Simulation summary

crystal  symmetry  system  method  remark  result  experimental value
Mg2Mn3O8  Pmn21, no. 31  -  PBE+U  -  E_form -2.26 eV per atom  -
Na2ZnVO4  P-6m2, no. 187  -  PW91  -  magnetic moment per atom 0.03 μ_B/atom  -
CoCu  P4/nmm, no. 129  -  EAM (force field)  -  shear modulus (VRH average) 57.06 GPa; Young's modulus E in the Hill approximation 150.2 GPa; elastic tensor component C11 242.5 GPa; elastic tensor component C12 56.05 GPa; elastic tensor component C13 113.9 GPa; elastic tensor component C33 170.8 GPa  -
HfSnCl8  P2, no. 3  -3% [100] uniaxial strain  PBE+D3(BJ)  doubtful  electron band mass 3.21 m_0  -
Ir2Co5Ni  C2/m, no. 12  -  GGA-PBE  -  DOS within ~0.2 eV of EF 1.211 states/eV per atom; spin polarisation in the vicinity of the Fermi level -36.17 %; highest spin magnetic moment among all atomic sites 1.788 Bohr magnetons  -
Fe2CoNi  Pmma, no. 51  (010)-plane biaxial strain: +1%  GGA-PBEsol  -  DOS within ~0.4 eV of EF 1.193 states/eV per atom; spin polarisation in the vicinity of the Fermi level -23.03 %; highest spin magnetic moment among all atomic sites 2.530 Bohr magnetons; strain energy 0.330 meV/atom; direction-averaged in-plane stress σip (positive for tension) 0.839 GPa  -
Pb3SSe2  Immm, no. 71  -  GGA-PBEsol  -  density 8.166 g cm⁻³; mean nearest-neighbor separation 2.991 Å; lattice constant a 4.265 Å; unit-cell parameter b 6.043 Å; length of lattice vector c 12.80 Å; mean bond length between the Pb site and its 6 nearest neighbours 3.019 Å  -
WMoS4  P-6m2, no. 187  (0001)-plane biaxial strain: +2.25%  optB88-vdW  -  min. optical phonon freq. at Γ (imag. as negative) 27.54 1/cm  -
CuSb4AlTe8  C2/m, no. 12  -2% [010] uniaxial strain  rev-vdW-DF2  -  atomic volume 29.4 A^3/atom  -
HfSnO4  P21/m, no. 11  (010)-plane biaxial strain: -1%  GGA-PBEsol  -  electron band mass 0.42 m_0  -
zirconium titanate (ZrTiO4)  P21/m, no. 11  pressure: 3 GPa  r²SCAN  doubtful: the cell's symmetry or starting geometry may have kept it from a lower structure  maximum distance from Ti to its first-shell neighbors 2.163 Å; change in cell volume -5.327 %  -
ZrSSe  -  atomically thin sheet  GGA-PBEsol  doubtful  electron affinity χ 5.19 eV  -
HgMnTe2  P-4m2  -  PET-OMat-S (machine-learned potential)  not the ground state  shear modulus (VRH average) 11.82 GPa; Young's modulus E in the Hill approximation 31.97 GPa; elastic tensor component C11 57.66 GPa; elastic tensor component C12 20.54 GPa; elastic tensor component C13 31.49 GPa; elastic tensor component C33 41.91 GPa  -
L10 PtZn  P4/mmm, no. 123  -  GGA-PBE  -  atomic volume 14.6 A^3/atom  volume = 14.40 Å³/atom (diffraction)
niobium dioxide (NbO2)  I41/amd, no. 141  (110)-plane biaxial strain: -0.5%  PET-OMAD-S (machine-learned potential)  -  strain energy 0.462 meV/atom; direction-averaged in-plane stress σip (positive for tension) -1.254 GPa  -
Fe2Pt3Pd3  P4mm, no. 99  -  GGA-PBEsol  -  density 14.90 g cm⁻³; mean nearest-neighbor separation 2.708 Å; lattice constant a 3.840 Å; length of lattice vector c 7.679 Å; mean bond length between the Pd site and its 12 nearest neighbours 2.712 Å  -